Compound	Space group	Case	Functional	Remark	Result	experiment
tetragonal CaMn2Si2N	I4/mmm, #139	-	DFT (PBEsol)	not the ground state	density of states within about 0.2 eV of the Fermi level 0.553 states/eV per atom; spin polarisation near the Fermi level 36.85 %; shear modulus (Hill average) 48.52 GPa; Young's modulus (Hill average) 130.7 GPa; elastic constant C11 151.7 GPa; elastic constant C12 118.8 GPa	-
hexagonal AuAg	P-6m2, #187	-	mBEEF	-	density of states within about 0.2 eV of the Fermi level 0.227 states/eV per atom; mean Fermi velocity 12.44 10⁵ m/s	-
cubic Co2FeAl	Fm-3m, #225	-3.6% uniaxial strain along [001], other dimensions held	PBEsol+SOC	-	density of states within about 0.2 eV of the Fermi level 0.338 states/eV per atom; largest spin moment on one atom 2.661 μB; largest orbital moment on one atom, in size 0.050 μB	CoFe0.5Al0.5 (Pm-3m): ordered moment = 2.68 μB (film, 10 nm, for Fe, 300 K, XMCD sum rules)
Hf2CN	P63/mmc	-	AM05	-	density of states within about 0.2 eV of the Fermi level 0.340 states/eV per atom	-
SnGe2C	R3m	+1% biaxial strain in the (0001) plane	r2SCAN+SOC	-	density of states within about 0.2 eV of the Fermi level 0.045 states/eV per atom	-
hexagonal Ta2W3CN4	P-6m2, #187	on the lattice of Ta2Nb3CN4	hybrid DFT (HSE06)	-	density of states within about 0.2 eV of the Fermi level 0.278 states/eV per atom	-
tetragonal Ti3Mo2Pt	P4/mmm, #123	at 2 GPa	DFT (PBEsol)	-	density of states within about 0.2 eV of the Fermi level 0.975 states/eV per atom	-
tetragonal CaSc2Au3	P4/mmm, #123	on the lattice of CaY2Au3	hybrid DFT (HSE06)	-	density of states within about 0.2 eV of the Fermi level 0.604 states/eV per atom	-
rhombohedral Nb4W	R-3m, #166	-	r2SCAN+SOC	-	density of states within about 0.2 eV of the Fermi level 1.090 states/eV per atom	-
Ti2NP	P63/mmc	-	DFT (PBEsol)	-	density of states within about 0.2 eV of the Fermi level 0.261 states/eV per atom; shear modulus (Hill average) 141.5 GPa; Young's modulus (Hill average) 347.7 GPa; elastic constant C11 347.9 GPa; elastic constant C12 119.3 GPa; elastic constant C13 148.2 GPa	-
rhombohedral MoV2C2	R-3m, #166	-	DFT (r2SCAN)	-	density of states within about 0.2 eV of the Fermi level 0.719 states/eV per atom	-
hexagonal Ni2Si3	P63/mmc, #194	-	rMS-RPBEl	-	density of states within about 0.2 eV of the Fermi level 0.272 states/eV per atom	-
monoclinic MoPt2Ni2	C2/m, #12	-	DFT (LDA)	-	density of states within about 0.2 eV of the Fermi level 0.864 states/eV per atom	-
HfV2C	Cmmm	-	MVS	-	density of states within about 0.2 eV of the Fermi level 0.634 states/eV per atom; mean Fermi velocity 3.223 10⁵ m/s	-
tetragonal MnFe2Rh	I4/mmm, #139	-	DFT (PBEsol)	doubtful	density of states within about 0.2 eV of the Fermi level 0.778 states/eV per atom; mean Fermi velocity 2.862 10⁵ m/s; spin polarisation near the Fermi level -5.27 %; shear modulus (Hill average) 121.2 GPa; Young's modulus (Hill average) 299.1 GPa; elastic constant C11 297.9 GPa	-
Ni2CuAl	P4/mmm	-	hybrid DFT (HSE06)	-	density of states within about 0.2 eV of the Fermi level 0.163 states/eV per atom	-